| Crystal | Space group | System | Theory | Remark | Result | experimental value |
|---|---|---|---|---|---|---|
| trigonal SrYZn$_{2}$Ga$_{2}$(11-20) surface | P-3m1, #164 | t$_{film}$ = 6.7 Å | MACE-MPA-0 (machine-learned potential) | - | surface energy 0.99 J/m2 | - |
| D03 Fe$_{3}$Ge | - | - | optPBE-vdW | - | density of states within about 0.4 eV of the Fermi level 0.906 states/eV per atom; spin polarisation near the Fermi level 2.92 %; largest spin moment on one atom 2.503 μB | Fe3Ge (Pm-3m): ordered moment = 2.2 μB (for Fe, by magnetisation measurements) |
| orthorhombic Fe$_{12}$B$_{5}$Si | Immm, #71 | neutral boron-on-iron antisite defect (3-fold site), 36-atom simulation cell, with respect to the elemental phases | r²SCAN+rVV10 | doubtful: it includes the strain energy of another functional's geometry | formation energy 1.37 eV | - |
| Cd7Se3Te4 | R3m | - | MS-PBEl | - | calculated widest gap near the Fermi level 0.472 eV; calculated gap between filled and empty levels 0.472 eV | - |
| hexagonal LaPt$_{6}$Ge$_{3}$Si | P-6m2, #187 | neutral germanium vacancy, calculated in a cell of 33 atoms | r²SCAN+SOC | - | density of states within about 0.4 eV of the Fermi level 0.398 states/eV per atom | - |
| pyrochlore gadolinium hafnate | - | indium-for-hafnium substitution, 1/8 substitution | HSE06 | - | calculated widest gap near the Fermi level 4.490 eV; calculated gap between filled and empty levels 0.000 eV; net spin moment of the cell 55 μB; largest spin moment on one atom 6.846 μB | - |
| CsCl-type IrAl | - | cobalt-for-aluminum substitution, 1/16 substitution | HSE06 | - | density of states within about 0.4 eV of the Fermi level 0.109 states/eV per atom; spin polarisation near the Fermi level 7.35 %; net spin moment of the cell 2.92 μB; largest spin moment on one atom 2.372 μB | - |
| chalcopyrite MgSiAs2 | I-42d | Re substituting for Mg, 1 in 16 | PBEsol | - | net spin moment of the cell 1 μB; largest spin moment on one atom 0.349 μB | - |
| monoclinic Ba$_{3}$Zn$_{4}$Ge$_{2}$(010) surface | C2/m, #12 | t$_{film}$ = 8.8 Å | HSE06 | doubtful: it includes the strain energy of another functional's geometry | surface energy 0.69 J/m2 | - |
| YNi$_{2}$Zn$_{4}$ | - | (100)-oriented film, roughly 10 angstroms thick, using the ordered phase's crystallographic axes, outermost zinc atoms replaced by silver | PBEsol | - | density of states within about 0.2 eV of the Fermi level 0.745 states/eV per atom | - |
| hexagonal KCuSe | P6$_{3}$/mmc, #194 | neutral copper-on-selenium antisite defect, calculated in a cell of 24 atoms | HSE06 | doubtful | net spin moment of the cell 0.500 μB; largest spin moment on one atom 0.042 μB | - |
| tetragonal MnNi$_{3}$ | I4/mmm, #139 | - | PBEsol+DMFT | - | largest lasting moment of a d shell in the paramagnet 3.294 μB; largest instantaneous moment of a d shell 3.509 μB | - |
| tetragonal ordered Hf$_{0.5}$Zr$_{0.5}$Ga$_{3}$ | P4/mmm, #123 | aluminum-for-gallium substitution (next to 8 Ga and 4 Hf), 1/24 substitution | HSE06 | - | density of states within about 0.4 eV of the Fermi level 0.342 states/eV per atom | - |
| hexagonal Hf$_{2}$IrAl$_{3}$(10-10) surface | P6$_{3}$/mmc, #194 | t$_{film}$ = 13.5 Å | PET-OMat-S (machine-learned potential) | - | surface energy 1.56 J/m2 | - |
| orthorhombic ordered Cd$_{0.125}$Hg$_{0.375}$Zn$_{0.5}$Te | Pmm2, #25 | neutral tellurium vacancy (next to 4 Zn), calculated in a cell of 32 atoms | LDA | - | calculated widest gap near the Fermi level 0.715 eV; calculated gap between filled and empty levels 0.715 eV | - |
| cubic silver | Fm-3m, #225 | substitutional zirconium atom, 1/27 substitution | r²SCAN+rVV10 | doubtful | density of states within about 0.4 eV of the Fermi level 0.378 states/eV per atom | - |
| tetragonal MgHf$_{2}$Ga$_{9}$ | P4/mmm, #123 | titanium-for-hafnium substitution, 1/8 substitution | HSE06 | - | density of states within about 0.4 eV of the Fermi level 0.348 states/eV per atom | - |
| tetragonal Hf$_{2}$TaGe$_{2}$ | P4/mbm, #127 | - | r2SCAN | - | volume 17.8 Å³/atom | - |
| hexagonal Hf$_{4}$SnC$_{2}$Bi | P-6m2, #187 | neutral bismuth-on-hafnium antisite defect (site 1 of 2), 32-atom simulation cell, with respect to the elemental phases | PBEsol | - | formation energy 4.85 eV | - |
| Ga2AlN2P | P3m1 | Fe substituting for Ga (next to 4 N), 1 in 8 | LDA | - | density of states within about 0.4 eV of the Fermi level 0.208 states/eV per atom; spin polarisation near the Fermi level -64.87 %; net spin moment of the cell 4.251 μB; largest spin moment on one atom 3.392 μB | - |
| tetragonal YFe$_{2}$GeP(100) surface | I4mm, #107 | t$_{film}$ = 5.8 Å | r2SCAN | - | density of states within about 0.2 eV of the Fermi level 0.465 states/eV per atom; spin polarisation near the Fermi level -5.48 %; largest spin moment on one atom 2.643 μB | - |
| tetragonal Sr$_{4}$Mg$_{3}$Al | P4/mmm, #123 | neutral strontium-on-magnesium antisite defect (8-fold site), calculated in a cell of 32 atoms | r2SCAN | - | density of states within about 0.4 eV of the Fermi level 0.761 states/eV per atom | - |
| orthorhombic Sr$_{4}$AuZn$_{3}$ | Pmm2, #25 | - | HSE12s | - | density of states within about 0.4 eV of the Fermi level 0.692 states/eV per atom | - |
| orthorhombic Ti$_{3}$ZnAl | Cmcm, #63 | - | LDA | - | density of states within about 0.2 eV of the Fermi level 0.994 states/eV per atom | - |
| tetragonal HoMn$_{2}$Si$_{2}$ | I4/mmm, #139 | - | PBEsol | - | calculated band gap 0.00 eV | - |
| trigonal La$_{3}$BiSe$_{2}$ | P-3m1, #164 | - | SCAN+rVV10 | - | density of states within about 0.2 eV of the Fermi level 0.465 states/eV per atom | - |
| rhombohedral Ta$_{2}$VFe$_{3}$ | R-3m, #166 | zirconium-for-vanadium substitution, 1/4 substitution | PBEsol+DMFT | - | largest lasting moment of a d shell in the paramagnet 0.714 μB; largest instantaneous moment of a d shell 1.939 μB | - |
| ScZnRhO4 | Imma | neutral Zn-on-Sc antisite, 28-atom cell | HSE06 | - | calculated widest gap near the Fermi level 2.408 eV; calculated gap between filled and empty levels 0.000 eV | - |
| delafossite YCuO$_{2}$ | R-3m, #166 | lead-for-yttrium substitution, 1/7 substitution | HSE06 | doubtful: it includes the strain energy of another functional's geometry | substitution energy 8.06 eV | - |
| orthorhombic NaLiTe(010) surface | Pnma, #62 | t$_{film}$ = 4.6 Å | r2SCAN | - | surface energy 0.41 J/m2 | - |
| monoclinic MgLa$_{2}$TiO$_{6}$ | C2/m, #12 | neutral magnesium-on-lanthanum antisite defect, calculated in a cell of 30 atoms | PBEsol | - | calculated widest gap near the Fermi level 2.872 eV; calculated gap between filled and empty levels 0.280 eV | - |
| hexagonal La$_{5}$CuBi$_{3}$ | P6$_{3}$/mcm, #193 | - | PBEsol | - | lattice constant a 9.693 Å; lattice constant c 6.621 Å | - |